GGA-PBE run on TiSTe in P3m1, No. 156, isolated sheet, 2L finished: calculated band gap = 0.00 eV
HSEsol run on rutile-type SiO2, (100) facet, slab thickness = 14.7 Å finished: calculated band gap = 6.48 eV; vs experiment: bulk SiO2 (P42/mnm): optical gap 8.75 eV (single crystal, 290 K, optical absorption threshold)
DFT-LDA run on MgCdTe2 in P3m1, No. 156 finished: calculated band gap = 1.16 eV
GGA-PBE run on TiNi3Al2 in P-3m1, No. 164, (11-20) facet, slab thickness = 8.2 Å finished: calculated band gap = 0.00 eV
rev-vdW-DF2 run on As2Se3 in C2/m, No. 12 finished: calculated band gap = 0.57 eV; vs experiment: As2Se3 (amorphous): optical gap 1.76 eV (298 K, Tauc gap)
HSE03 run on In2NP in P3m1, No. 156 finished: calculated band gap = 0.00 eV
HSE06@PBE run on InGaAlAs3 in Imm2, No. 44, (010) facet, slab thickness = 8.2 Å finished: calculated band gap = 1.62 eV
PBE+D3(BJ) run on SrCuO2 in Cmcm, No. 63, (001) facet, slab thickness = 3.9 Å finished: calculated band gap = 0.40 eV; vs experiment: SrCuO2 (Cmcm): optical gap 1.42 eV (roughly, for light polarised along the Cu–O chains, at 300 K, by optical absorption and photoreflectance, on a single crystal)
HSE06@PBE run on Li9Bi2Sb in Immm, No. 71 finished: calculated band gap = 0.91 eV
r²SCAN run on SrBi2O6 in P-31m, No. 162, (11-20) facet, slab thickness = 8.4 Å finished: calculated band gap = 1.25 eV; vs experiment: bulk SrBi2O6 (P-31m): optical gap 1.93 eV (diffuse reflectance)
HSE06@PBE run on LaLuO3 in P3m1 finished: calculated band gap = 5.98 eV; vs experiment: LaLuO3 (Pnma): optical gap 5.6 eV (at an unstated temperature, on a single crystal)
PBE0@PBE run on Rb4HCl3 in P4/mmm, (110) surface, 16.2 Å film finished: calculated band gap = 4.51 eV